DFT results

hafnium tetrachloride (HfCl4) (No. 13), +1% [001] uniaxial strain
functional: GLLB-SC
remark: doubtful
hole conductivity effective mass (directional harmonic mean): 1.816 m₀

NbSe2, sheet, +1.5% biaxial strain in its plane
functional: GFN1-xTB (tight binding)
electronic DOS in a window of about ±0.2 eV centered on the Fermi energy: 1.597 states/eV per atom
strain-induced change in total energy: 2.571 meV/atom
average in-plane stress (tensile positive): 0.829 N/m

magnesium sulfide (MgS) (No. 216)
functional: revPBE
modulus of rigidity (Hill average): 20.07 GPa
E_Hill: 53.38 GPa
elastic stiffness constant C11: 67.19 GPa
elastic stiffness constant C12: 44.93 GPa
elastic stiffness constant C44: 29.76 GPa

palladium diselenide (PdSe2) (No. 205), +3% (001) biaxial strain
functional: vdW-DF-cx
electronic DOS in a window of about ±0.4 eV centered on the Fermi energy: 0.554 states/eV per atom

Hf5S9Se (P3m1)
functional: PBE
remark: doubtful: it includes the strain energy of another functional's geometry
ΔEf: -1.62 eV per atom

gallium(II) sulfide (GaS), two-dimensional (2D) nanosheet, biaxial in-plane strain ε = +2.4%
functional: PET-OMat-S (machine-learned potential)
strain-induced change in total energy: 9.753 meV/atom
average in-plane stress (tensile positive): 2.132 N/m

strontium subnitride (Sr2N) (No. 166)
functional: LDA
ΔEf: -1.02 eV per atom

cubic gallium antimonide, +3% [111] uniaxial strain, lateral dimensions fixed
functional: MACE-MPA-0 (machine-learned potential)
remark: without LO-TO splitting
ω_max(Γ): 193 cm^-1
measured: unstrained GaSb (zinc blende, F-43m): highest zone-centre phonon 225.6 cm⁻¹ (Raman scattering)

SnGe2SiO8 (No. 5)
functional: rigid-ion Morse (force field)
lowest Γ-point phonon frequency excluding acoustic modes (imaginary reported as negative): 50.42 cm^-1

Ba3ZrTi2O9 (Pmm2), at 16 GPa
functional: HSE06
calculated band gap: 3.57 eV

3C-silicon carbide (No. 216), -1% (111) biaxial strain
functional: GFN1-xTB (tight binding)
strain-induced change in total energy: 3.522 meV/atom
mean in-plane stress (negative in compression): -5.092 GPa

Mg5S4Se (R3m)
functional: PBE
hole conductivity effective mass (directional harmonic mean): 0.715 m₀

Ti5C2N3 (No. 166)
functional: PBEsol
V/N: 9.5 Å3/atom

Cr2Ti2ZrN5 (No. 160)
functional: LDA
net magnetic moment μ: 0.00 μB per atom

2H-gallium arsenide, -1.5% (0001) biaxial strain
functional: Tersoff (force field)
remark: without LO-TO splitting
ω_max(Γ): 358 cm^-1
measured: GaAs (P63mc): highest zone-centre phonon 267 cm⁻¹ (nanostructure, Raman scattering at room temperature)

WPI (No. 187), constrained to the WAsI lattice
functional: rev-vdW-DF2
nearest-neighbor distance averaged over all atoms: 2.647 angstrom
avg. NN distance at the P site (3 neighbors): 2.455 angstrom